Simulation summary

Calculations on Mg5V2O10 [P21/m] (spin polarisation off) with r2SCAN+U+rVV10 yield a K0 of 102 GPa.
Calculations on alpha-copper(II) orthovanadate with r2SCAN+U+rVV10 yield a V/N of 12 Å^3/atom. As measured, it has a volume of 11.98 Å³/atom (diffraction).
With hybrid DFT (HSE06), we obtain for wolframite indium tantalate a V/N of 12 Å^3/atom. When it is measured, the volume is 11.98 Å³/atom (diffraction).
With DFT (r2SCAN), we obtain for the (010) surface of Li4CdO3 [Imm2] a specific surface energy of 0.6 J/m2.
Calculations on the (001) face of Sr4Zr3O10 [I4/mmm] with DFT (r2SCAN) yield an ionization potential (IP) of 4.6 eV.
With DFT (r2SCAN), we obtain for Mn5Co6Al [Cmmm] a formation energy per atom of -0.2 eV per atom.
Calculations on Co2As [Amm2] with DFT (r2SCAN) yield a formation energy per atom of 0.0 eV per atom. As measured, Co2As (phase not stated) has a formation enthalpy of -13.5 kcal/mol (298 K).
With evGW0, we obtain for C2H6Se2 [Fdd2] a computed band gap Eg of 4.7 eV.